Simulation summary

* triclinic Mg$_7$Sb$_{10}$O$_{18}$Br$_8$ (No. 2): r²SCAN+U+rVV10 D$_{calc}$ 4.76 g/cc, energy relative to competing phases -12 meV per atom
* monoclinic Cu$_3$SrAs$_2$ (No. 12): r²SCAN+rVV10 D$_{calc}$ 6.74 g/cc, E$_{coh}$ per atom 3.92 eV/atom, DOS at the Fermi level 0.27 per eV per atom
* MgSb2O6 (P-31m): r2SCAN D$_{calc}$ 5.75 g/cc, energy relative to competing phases 72 meV per atom, E$_{coh}$ per atom 4.53 eV/atom; vs measured: MgSb2O6 (bystromite, P42/mnm): density = 5.7 g/cm³ (natural mineral)
* C-type scandium(III) oxide: r²SCAN+rVV10 D$_{calc}$ 3.88 g/cc, energy relative to competing phases -886 meV per atom, E$_{coh}$ per atom 7.31 eV/atom; vs measured: density = 3.864 g/cm³ (body-centred cubic), cohesive energy = 7.03 eV per atom (with the zero-point motion left in, extrapolated to 0 K, from enthalpies of formation and atomisation)
* monoclinic FeV$_{23}$Sc$_4$Ge$_{24}$ (No. 5): PBEsol D$_{calc}$ 6.88 g/cc, energy relative to competing phases 7 meV per atom, DOS at the Fermi level 0.31 per eV per atom
* InAsSe (Pnma): vdW-DF3-opt2 D$_{calc}$ 5.58 g/cc, energy relative to competing phases 38 meV per atom
* rhombohedral Hf$_8$NiZn$_7$F$_{48}$ (No. 148): PBE0 D$_{calc}$ 4.54 g/cc, energy relative to competing phases 0 meV per atom
* monoclinic Tm$_3$NdS$_6$ (No. 11): r2SCAN D$_{calc}$ 6.12 g/cc, energy relative to competing phases -9 meV per atom